Calculated properties

[r²SCAN] tetragonal K₂TcOF₄ (space group P4/mmm, #123): volume = 17 Å³ per atom
[HSE06] tetragonal Ta₂RhIrSn₂ (space group I4̄2d, #122): calculated least direct gap = 1.68 eV
[PBE] Co2H (space group Pnnm): net magnetic moment = 1.0 μB per atom
[r²SCAN] orthorhombic TiTa₃B₂N₂ (space group Pmmn, #59): density = 12.44 g/cm³, energy above competing phases = 87 meV/atom, cohesive energy = 7.49 eV/atom, states at Fermi level = 0.35 per eV per atom
[PBEsol] Li2GdAu4 (space group I4/mmm): density = 12.66 g/cm³, states at Fermi level = 0.46 per eV per atom
[an optimally tuned hybrid with spin-orbit coupling] monoclinic Ag₂CO₃: calculated band gap = 3.1 eV [observed: band gap = 2.5 eV (monoclinic)]
[HSE06] tetragonal NaAg₂PO₄ (space group I4̄2m, #121): formation energy = -1.5 eV per atom
[r²SCAN+U] monoclinic Li₂NiO₃ (space group C2/m, #12): bulk modulus = 133 GPa
[HSEsol] trigonal TlBaPO₄ (space group P3̄m1, #164): calculated least direct gap = 5.09 eV, calculated band gap with spin-orbit coupling = 4.76 eV, density = 6.48 g/cm³, energy above competing phases = 41 meV/atom
[PBEsol] tetragonal CsTlTa₂O₆ (space group P4mm, #99): density = 7.90 g/cm³
[r²SCAN+rVV10] Na2WCl6 (space group P-31c): density = 3.34 g/cm³, energy above competing phases = 31 meV/atom, cohesive energy = 3.60 eV/atom
[PBE] monoclinic CeZrV₂Ge₂ (space group P2₁/m, #11): calculated band gap = 0.0 eV
[r²SCAN+rVV10] Ac2CuTcO6 (space group P21/c): largest atomic moment = 1.57 μB, magnetisation = 0.00 T, lead of parallel spins over the best other order = -133 meV per magnetic atom
[r²SCAN] cubic K₃AlC₆ (space group Pm3̄m, #221): density = 1.98 g/cm³, cohesive energy = 4.93 eV/atom
[r²SCAN+rVV10] Pb2IBrF2 (space group P4mm): bulk modulus = 36 GPa
[r²SCAN+rVV10] RbNbO3 (space group R3m): shear modulus = 33 GPa, Young's modulus = 91 GPa
[r²SCAN] Li3Ba2Ca (space group P63/mmc): volume = 41 Å³ per atom
[r²SCAN] cubic NiBeSi (space group F4̄3m, #216): calculated band gap = 0.0 eV
[r²SCAN+rVV10] monoclinic OsC₂O₂Cl₂ (space group C2/c, #15): calculated band gap = 3.3 eV
[r²SCAN] orthorhombic CaZrCoSi (space group Pmc2₁, #26): net magnetic moment = 0.0 μB per atom
[PBE] tetragonal NbNi₄Ga₃ (space group P4/mmm, #123): net magnetic moment = 0.0 μB per atom
[r²SCAN] TlCuTiS3 (space group Pnma): volume = 21 Å³ per atom
[PBE] orthorhombic CoPd₂ (space group Immm, #71): lead of parallel spins with both orders on one structure = 116.2 meV per magnetic atom, change of the lead of parallel spins for each 1% more volume = -1.13 meV per magnetic atom, excess volume of parallel spins over the opposed order = -0.24 %, size of the moments with parallel spins over that in the opposed order = 1.15
[r²SCAN+rVV10] triclinic Sn₂P₂S₆ (space group P1, #1): volume = 24 Å³ per atom [observed: Sn2P2S6 (P21/c): volume = 22.66 Å³/atom (diffraction)]
[r²SCAN+U] Al5CrO6(OH)6 (space group Pm): largest atomic moment = 2.42 μB, magnetisation = 0.00 T, lead of parallel spins over the best other order = -2 meV per magnetic atom
[r²SCAN] tetragonal PaSbAs (space group P4/nmm, #129): volume = 25 Å³ per atom
[r²SCAN] orthorhombic SiC (space group Cmc2₁, #36): calculated band gap = 2.7 eV [observed: SiC (4H, P63mc): band gap = 3.26 eV (below 5 K)]
[r²SCAN] CaBi3 (space group Fm-3m): volume = 32 Å³ per atom
[r²SCAN0] monoclinic AlPO₄ (space group Cc, #9): calculated band gap = 8.7 eV [observed: AlPO4 (phase not stated): optical gap = 8.1 eV]
[r²SCAN] ScTiW2B6 (space group Amm2): volume = 10 Å³ per atom
[r²SCAN+U] Ag2CoCl4 (space group I-42m): volume = 27 Å³ per atom
[an independent-particle absorption spectrum (r²SCAN, shifted to HSE06's gap)] LuYO3 (space group Cm), gap: HSE06, wavelength: 589, thickness: 500: calculated height of the onset of absorption above the band gap = 0.32 eV, spread of the onset of absorption between polarisations = 0.14 eV, absorption coefficient at 589 nm = 0.00 per μm, limiting solar efficiency of a film 500 nm thick = 0.0 %, refractive index at 589 nm = 1.99, birefringence at 589 nm = 0.046